DFT results

compound; symmetry; theory; remark; result; experimental value
Y3Fe5O12; Ia-3d; r2SCAN+D3; -; energy of formation -2.57 eV/atom; formation enthalpy = -4980 kJ/mol, or -2.58 eV/atom (cubic garnet, powder, 298 K, oxide melt drop solution calorimetry)
niobium tin carbide MAX phase; -; LDA; -; "isotropic shear modulus 92.5 GPa; isotropic Young's modulus 238 GPa; isotropic Poisson's ratio 0.288; elastic constant C11 290 GPa; elastic constant C12 115 GPa; elastic constant C13 147 GPa"; Young's modulus = 216 GPa
B20 iron germanide; P213, No. 198; B3LYP; -; computed band gap 0.00 eV; band gap = 0 eV (a metal, no gap)
Gd211; Pnma, No. 62; r2SCAN+U; -; volume 14.2 Å³/atom; volume = 14.16 Å³/atom (diffraction)
Cd3As2; I41/acd; RPBE; -; volume 28.1 Å³/atom; volume = 25.36 Å³/atom (100 K, diffraction)
ceria (CeO2); Fm-3m, No. 225; RPBE; -; TO phonon at Γ 235 cm⁻¹; zone-centre TO phonon = 275 cm⁻¹ (F1u mode)
In3AgK2Se6; C2/c, No. 15; LAK; -; volume 31.6 Å³/atom; volume = 29.69 Å³/atom (293 K, diffraction)
L21 GaMnRu2; -; revPBE+D3; -; energy of formation -0.30 eV/atom; -
PbBi2S4; Pnma; RPBE; it relaxed far from the starting structure; computed least direct gap 1.42 eV; -
cubic MnKCs2F6; -; r²SCAN; -; cohesive energy 4.10 eV per atom; -
thorium sesquisulfide; Pnma, No. 62; GGA-PBEsol; -; energy of formation -2.03 eV/atom; formation enthalpy = -258.6 kcal/mol (298 K, solution calorimetry)
YNiSb; F-43m; r2SCAN0; -; computed band gap 1.11 eV; -
xenotime YPO4; I41/amd; GGA-PBE; -; energy of formation -3.02 eV/atom; -
cesium silver antimony chloride double perovskite; Fm-3m, No. 225; PBE0; -; volume 31.4 Å³/atom; volume = 30.32 Å³/atom (213 K, diffraction)
Al5Co2; P63/mmc, No. 194; rVV10; -; "longitudinal speed of sound 7.41 km/s; transverse speed of sound 4.39 km/s; Debye temperature 602 K"; Debye temperature = 601 K (single crystal, calorimetric, relaxation calorimetry)
Cu3SbSe4; I-42m, No. 121; MS2; -; "elastic constant C33 82.3 GPa; elastic constant C44 30.5 GPa; elastic constant C66 28.5 GPa"; -